ordered Ga₀.₂Al₀.₈N in I4/m, tetragonal, +0.5% uniaxial strain along [001] | HSE06 | theoretical minimum direct band gap 5.215 eV
Mg₂CdHg₄S₇ in R3m, rhombohedral | PET-MAD-S 1.6+D3(BJ) (machine-learned potential) (remark: without LO-TO splitting) | highest optical phonon frequency at Γ 377 cm⁻¹
CuAlSeS in Cm, monoclinic | SevenNet-0 (machine-learned potential) | atomic volume 20.6 Å^3/atom
Ir₃Zn in Cmmm, orthorhombic | PBEsol | DOS within ~0.2 eV of EF 0.839 states/eV per atom | ⟨vF⟩ 4.642 10⁵ m/s | isotropic shear modulus μ (Hill approximation) 135.0 GPa | E_Hill 353.5 GPa | Drude plasma energy ħω_p averaged over directions 7.170 eV | orientationally averaged ρλ figure of merit 6.026 10⁻¹⁶ Ω m²
Na₂Ga₂SeTe₃ in C2, monoclinic | PBEsol (remark: without LO-TO splitting) | highest optical phonon frequency at Γ 235 cm⁻¹
MgPdZn in Amm2, orthorhombic | HSE06 (remark: doubtful: it includes the strain energy of another functional's geometry) | formation enthalpy -0.60 eV/atom
InGeSb in P2₁3, cubic | BEEF-vdW | formation enthalpy 0.22 eV/atom
Pb₃Ge₂Se₂Te₃ in Imm2, orthorhombic, on the lattice of Pb3Sn2Se2Te3 | r²SCAN | average nearest-neighbor distance 2.935 Å | avg. NN distance at the Ge site (6 neighbors) 3.143 Å
TiAu₂ in P2/m, monoclinic | r²SCAN | DOS within ~0.4 eV of EF 0.731 states/eV per atom | spin polarization near the Fermi level 30.84 % | maximum zone-centre vibrational frequency of the computational cell 221.4 cm⁻¹ | largest single-site spin moment (m_max) 1.195 μB
CoB in Pnma, +1.5% biaxial strain in the (010) plane | r²SCAN (remark: without LO-TO splitting) | highest optical phonon frequency at Γ 757 cm⁻¹
Y2CuAgSn in Amm2, at 2 GPa | PBEsol (remark: without LO-TO splitting) | highest optical phonon frequency at Γ 200 cm⁻¹
Sr₂MgS₃ in P3̄m1, trigonal | PBEsol | θD from elastic constants 358.5 K
VNi5 in C2/m, +0.5% uniaxial strain along [001] | PBEsol | DOS within ~0.2 eV of EF 1.039 states/eV per atom | energy relative to the unstrained structure 0.225 meV/atom | stress along the uniaxial loading direction (positive for tension) 1.321 GPa
MgO in Fm-3m, +1.5% shear strain between [001] and [110] | r²SCAN (remark: without LO-TO splitting) | highest optical phonon frequency at Γ 399 cm⁻¹; vs expt.: unstrained MgO (rocksalt, Fm-3m): highest zone-centre phonon = 396 cm⁻¹ (single crystal, 300 K, infrared spectroscopic ellipsometry)
InScMo₂O₈ in P3̄m1, trigonal | LDA | average high-frequency dielectric constant 3.849 | directionally averaged long-wavelength refractive index 1.962 | birefringence (ne − no) -0.117
Y₂S₃ in Fddd, orthorhombic | rVV10 | theoretical minimum direct band gap 1.747 eV; vs expt.: Y2S3 (monoclinic, P21/m): band gap = 2.58 eV
Zn₃Ga₃Te₂SeI₃ in P31m, trigonal, on the lattice of Hg3Ga3Te2SeI3 | optB88-vdW | theoretical energy band gap 0.75 eV
CsLiTe in P6̄m2, hexagonal | MACE-MPA-0 (machine-learned potential) | atomic volume 38.3 Å^3/atom
YScAu2Ga2 in P-3m1 | PBEsol | K0 106 GPa
FrYSe₂ in R3̄m, rhombohedral | PET-MAD-S 1.6+D3(BJ) (machine-learned potential) | atomic volume 33.3 Å^3/atom
ordered Mg₀.₅Zn₀.₅S in P3m1, trigonal | r²SCAN (remark: without LO-TO splitting) | highest optical phonon frequency at Γ 366 cm⁻¹
Mo₆RuCo in Pm3̄, cubic | PBEsol | lowest ω_opt(Γ) (< 0 if imaginary) 85.38 cm⁻¹
YAl₂ScO₆ in P1, triclinic | PBEsol | formation enthalpy -3.19 eV/atom
Ga2Al2P3Sb in P3m1 | r²SCAN | lowest ω_opt(Γ) (< 0 if imaginary) 49.69 cm⁻¹ | orientation-averaged phonon thermal conductivity at 300 K 30.09 W/m-K | κL (⊥ c, 300 K) 37.42 W/m-K | lattice thermal conductivity in the c direction at 300 K 15.42 W/m-K | orientation-averaged phonon thermal conductivity at 300 K for isotopically pure material 30.73 W/m-K